niobium molybdenum bromide NbMoBr6 in P-31m; r2SCAN+U+rVV10; volume 29.1 Å³ per atom
CsNiWCl6 in P3m1; r2SCAN+U+rVV10; volume 29.7 Å³ per atom
Sr2CmTaO6 in P21; DFT (r2SCAN); volume 14.7 Å³ per atom
NaH2BCO5 in P-1; r2SCAN+rVV10; volume 9.0 Å³ per atom
Y4AsP2 in R-3m; DFT (r2SCAN); volume 25.7 Å³ per atom
TlSc5S8 in C2/m; DFT (r2SCAN); volume 22.5 Å³ per atom
CaYO(BO3) in Pnma; DFT (r2SCAN); volume 12.8 Å³ per atom
ordered Hf0.5Ti0.5O2 in Pnc2, treated as non-magnetic; hybrid DFT (HSE06); volume 11.2 Å³ per atom
Cs5Au3O2 in Pbam; r2SCAN+rVV10; volume 33.0 Å³ per atom
Mn-Ir compound Mn3Ir in P63/mmc; DFT (r2SCAN); volume 14.1 Å³ per atom
barium gallium telluride BaGa2Te4 in I422; DFT (r2SCAN); volume 35.9 Å³ per atom
lithium manganese bromide Li2MnBr4 in I41/amd; r2SCAN+U+rVV10; volume 23.3 Å³ per atom
molybdenum chromium silicide MoCr2Si6 in I4/mmm; DFT (r2SCAN); volume 12.2 Å³ per atom
copper nickel sulfide CuNiS6 in P2/m; r2SCAN+rVV10; volume 16.9 Å³ per atom
Li2Mg(CO3)2 in R3; r2SCAN+rVV10; volume 9.1 Å³ per atom
ilmenite-type MgSnO3 in R-3; vdW-DF-cx; volume 11.4 Å³ per atom
niobium iron silicide NbFeSi in Pnma; DFT (PBEsol); volume 13.2 Å³ per atom
K3BP2 in P42/mnm; DFT (PBE); volume 32.4 Å³ per atom [experiment: K3BP2 (C2/c): volume = 29.20 Å³/atom (diffraction)]
lead fluoride PbF2 in P4/nmm; DFT (r2SCAN); volume 15.6 Å³ per atom [experiment: PbF2 (Fm-3m): volume = 17.46 Å³/atom (diffraction)]
lithium manganese silver phosphide Li2MnAgP2 in I-42d; DFT (r2SCAN); volume 16.4 Å³ per atom
NaAl(SO4)2 in C2; DFT (r2SCAN); volume 16.2 Å³ per atom
cesium palladium arsenide CsPd2As2 in I4/mmm; DFT (r2SCAN); volume 26.1 Å³ per atom
Hf-Pt compound Hf3Pt in Pm-3n; DFT (PBE); volume 19.8 Å³ per atom
cerium antimonide Ce3Sb in Pm-3m, treated as non-magnetic; DFT (PBE); volume 26.7 Å³ per atom